{"formula": "hexagonal Os1 P1 Ti1", "sg": "No. 189", "xc": "DFT-r2SCAN", "average volume per atom [Å³ per atom]": 14}
{"formula": "α-cristobalite GeO₂", "xc": "DFT-r2SCAN", "average volume per atom [Å³ per atom]": 15, "experiment": "GeO2 (P42/mnm): volume = 9.21 Å³/atom (diffraction)"}
{"formula": "corundum-type Ti₂O₃", "xc": "DFT-PBEsol", "D_calc [g/cm3]": 4.69, "DOS at the Fermi level [per eV per atom]": 0.42, "experiment": "density = 4.6 g/cm³ (trigonal)"}
{"formula": "tetragonal Mn1 Si1", "sg": "No. 123", "xc": "DFT-r2SCAN", "formation enthalpy [eV per atom]": -0.2, "experiment": "Mn1 Si1 (P213): formation enthalpy = -60.7 kJ/mol, or -0.315 eV/atom (298 K)"}
{"formula": "SrCeO3", "sg": "Pnma", "case": "temperature: 300", "xc": "Boltzmann equation in PET-OMat, on a structure that the potential relaxed and DFT didn't", "relative coherence contribution to the lattice thermal conductivity at 300 K (BTE, machine-learned potential) [%]": 23, "fractional four-phonon scattering rate Γ_4/Γ_tot of heat-carrying phonons at 300 K from the Boltzmann transport equation (BTE) using an ML interatomic potential [%]": 14, "MFP below which phonons contribute 50% of κ_lat at 300 K (ML potential, BTE) [nm]": 13.4}
{"formula": "rhombohedral Mg3 Na1 Pb1 Tl3", "sg": "No. 166", "xc": "DFT-r2SCAN", "magnetization M [μ_B/atom]": 0.0}
{"formula": "orthorhombic Cl4 In1 K1", "sg": "No. 52", "xc": "DFT-r2SCAN", "magnetization M [μ_B/atom]": 0.0}
{"formula": "hexagonal B1 Mg2 N3 Zn1", "sg": "No. 194", "xc": "r2SCAN+rVV10", "D_calc [g/cm3]": 3.30, "cohesive energy [eV per atom]": 4.60}
{"formula": "orthorhombic Sc2 Se3", "sg": "No. 71", "xc": "r2SCAN, of the electrons alone, at long wavelengths", "n": 2.936, "birefringence Δn": 0.207}
{"formula": "CsK2Ag3As2", "sg": "R-3m", "xc": "r2SCAN+rVV10", "magnetization M [μ_B/atom]": 0.0}
{"formula": "tetragonal Be1 K2 Se4 Si1", "sg": "No. 121", "xc": "DFT-r2SCAN", "formation enthalpy [eV per atom]": -1.0}
{"formula": "CuS", "sg": "P-6m2", "xc": "DFT-r2SCAN", "D_calc [g/cm3]": 4.73, "energy above the convex hull of competing phases [meV/atom]": 11, "cohesive energy [eV per atom]": 3.71, "DOS at the Fermi level [per eV per atom]": 0.28, "experiment": "CuS (P63/mmc): cohesive energy = 670.2 kJ/mol, or 3.473 eV per atom (298 K); CuS (covellite, P63/mmc): density = 4.682 g/cm³ (X-ray)"}